Simulation summary

Formula & Symmetry & System & Method & Remark & Computed E$_{g}$^dir [eV] & lab value \\
\hline
In3AsSSe2 & Pmn21 & (100) surface, 10.3 Å film & DFT-HSE06 & - & 1.833 & - \\
ZrS$_{2}$Br$_{2}$ & P-1 & two-dimensional (2D) nanosheet, 2 monolayers & r²SCAN+D3(BJ) & - & 1.790 & - \\
ordered In$_{0.4}$Ga$_{0.6}$As$_{0.2}$Sb$_{0.8}$ & Imm2 & - & HSE03 & - & 0.177 & - \\
HfPtSe$_{2}$Te$_{2}$ & Cm & two-dimensional (2D) nanosheet, thickness 1 layer & HSE06+D3(BJ) & - & 1.175 & - \\
(11-20) ordered Mg$_{0.5}$Cd$_{0.5}$S surface & R3m & t$_{film}$ = 8.1 Å & HISS & - & 3.755 & - \\
Cd3HgS2Se2 & R3m & - & r²SCAN+D4 & - & 0.610 & - \\
(110) alpha-LiMgN surface & F-43m & t$_{film}$ = 5.3 Å & DFT-HSE06 & - & 2.027 & bulk LiMgN (alloy, Fm-3m): band gap 3.3 eV \\
(101) Ga$_{2}$Te$_{5}$ surface & I4/m & t$_{film}$ = 10.3 Å & DFT-PBEsol & - & 1.033 & Ga2Te5 (I4/m): smallest direct gap 1.36 eV (film, optical absorption corrected for scattering) \\
ordered Hf$_{0.25}$Zr$_{0.25}$Ti$_{0.5}$S$_{2}$ & C2/m & two-dimensional (2D) nanosheet, 2 monolayers & HSE06+D3 & - & 1.221 & - \\
(11-20) KTlCl$_{2}$ surface & R3m & t$_{film}$ = 4.3 Å & DFT-HSE06 & - & 4.735 & - \\
Cs$_{2}$SnHg$_{2}$Te$_{4}$ & C2/m & - & HISS+SOC & - & 1.234 & - \\
InGeTe$_{3}$ & P-31m & - & HSE12 & - & 1.527 & - \\
NiCuS$_{4}$ & C2/c & two-dimensional (2D) nanosheet, thickness 1 layer & HISS & doubtful: the k-points may have missed a band edge, or a crossing of bands & 0.249 & - \\
(010) ordered Mg$_{0.5}$Cd$_{0.25}$Zn$_{0.25}$O surface & Cm & t$_{film}$ = 6.7 Å & DFT-r2SCAN & - & 2.204 & - \\
(100) Mg$_{3}$SnSe$_{4}$ surface & I-42m & t$_{film}$ = 6.1 Å & HSEsol & - & 1.739 & - \\
MgYCuP2 & P3m1 & (11-20) surface, 4.0 Å film & DFT-HSE06 & - & 1.980 & - \\